When Ti3GeC2 (P63/mmc) is measured, the highest zone-centre phonon is 664 cm⁻¹ (highest Raman-active mode, A1g, Raman spectroscopy). rev-vdW-DF2 predicts that 312 MAX phase Ti3GeC2 (remark: without LO-TO splitting) has a highest Γ-point phonon frequency of 667 cm^-1.

PBE+D3 gives Nb2AlC MAX phase (remark: without LO-TO splitting) a highest Γ-point phonon frequency of 651 cm^-1.

When CaMoO4 (I41/a) is measured, the highest zone-centre phonon is 880 cm⁻¹ (scheelite, powder, Raman). HSE06 gives scheelite-type CaMoO4 (remark: without LO-TO splitting) a highest Γ-point phonon frequency of 927 cm^-1.

In experiments on CdCr2O4 (Fd-3m), the highest zone-centre phonon is 647 cm⁻¹ (cubic spinel, single crystal, 290 K, Raman scattering). revTPSS gives spinel CdCr2O4 (#227) (remark: without LO-TO splitting) a highest Γ-point phonon frequency of 661 cm^-1.

As measured, CuO (C2/c) has a highest zone-centre phonon of 625 cm⁻¹ (monoclinic (tenorite), powder, 300 K, Raman spectroscopy). optB86b-vdW gives monoclinic CuO (#15) (remark: without LO-TO splitting) a highest Γ-point phonon frequency of 527 cm^-1.

As measured, GaN (P63mc) has a highest zone-centre phonon of 692 cm⁻¹ (300 K, inelastic x-ray scattering). PET-OMAD, harmonic, on a structure that the potential relaxed and DFT didn't gives wurtzite GaN (P63mc) (remark: without LO-TO splitting) a highest Γ-point phonon frequency of 674 cm^-1.

In the lab, CuInO2 (R-3m) shows a highest zone-centre phonon of 678 cm⁻¹ (3-layer polytype, powder, Raman). RPBE predicts that delafossite CuInO2 (remark: without LO-TO splitting) has a highest Γ-point phonon frequency of 603 cm^-1.

Experiment gives NaNO2 (Imm2) a highest zone-centre phonon of 1320 cm⁻¹ (ferroelectric, 298 K, A1 internal mode nu1, only TO modes listed). HSE06+D3 predicts that NaNO2 (#44) (remark: without LO-TO splitting) has a highest Γ-point phonon frequency of 1436 cm^-1.

Experimentally, CuBr (F-43m) has a highest zone-centre phonon of 138 cm⁻¹ (single crystal, 80 K, Raman). OFR2 gives zinc-blende CuBr (remark: without LO-TO splitting) a highest Γ-point phonon frequency of 146 cm^-1.